* C<sub>2</sub>HfTi<sub>2</sub> (space group R-3m): GGA-PBEsol resistivity times mean free path, ρλ (in the basal plane) 14.97 10⁻¹⁶ Ω m², resistivity times mean free path, ρλ (along c) 27.39 10⁻¹⁶ Ω m², Poisson's ratio (Hill average) 0.305
* Be2Si2P3Sb (space group C2): TASK calculated smallest direct gap 1.439 eV
* SrZnO<sub>2</sub> (strontium zinc oxide) (space group Pnma): r²SCAN+D3(BJ)-ATM volume 13.6 Å³/atom; vs lab value: volume 13.90 Å³/atom (diffraction)
* ordered In<sub>0.25</sub>Al<sub>0.75</sub>P (space group Amm2): r²SCAN lattice constant a 3.943 Å, lattice constant b 7.890 Å, lattice constant c 11.15 Å, density 3.060 g/cm³, mean distance to the nearest neighbour 2.386 Å, shortest distance from In to its first shell of neighbours 2.497 Å
* V2Co (space group I4/mcm), on the lattice of Ta2Co: HSE06 (remark: without LO-TO splitting) top optical phonon 254 cm-1
* AlLa<sub>2</sub>Y (space group P4/mmm): PET-OMAD-S (machine-learned potential) (remark: doubtful: it relaxed to a cell whose proportions differ from the given one's by over 8%) lowest optical phonon at the zone centre (negative if imaginary) -57.45 cm⁻¹
* Ga3AlSb4 (space group Amm2), +2.4% uniaxial strain along [001]: r²SCAN lowest optical phonon at the zone centre (negative if imaginary) 45.25 cm⁻¹
* NbPdAl (space group P63/mmc), on the lattice of NbPdGa: GGA-PBEsol density of states within about 0.2 eV of the Fermi level 0.670 states/eV per atom, Drude plasma energy (mean over directions) 4.918 eV, Drude plasma energy (in the basal plane) 3.532 eV, Drude plasma energy (along c) 6.899 eV, resistivity times mean free path, ρλ (mean over directions) 9.792 10⁻¹⁶ Ω m², resistivity times mean free path, ρλ (in the basal plane) 16.87 10⁻¹⁶ Ω m²
* CdHgS2 (space group P-4m2), at 2 GPa: r²SCAN lowest optical phonon at the zone centre (negative if imaginary) 16.18 cm⁻¹
* AuMoZr<sub>2</sub> (space group Fm-3m), +3% (001) biaxial strain, out-of-plane dimension fixed: r²SCAN calculated band gap 0.00 eV
* GeBr<sub>4</sub> (germanium tetrabromide) (space group I-42m), in the SiBr<sub>4</sub> lattice: GLLB-SC calculated smallest direct gap 5.284 eV
* BCMn<sub>4</sub> (space group I422): LAK density of states within about 0.4 eV of the Fermi level 1.109 states/eV per atom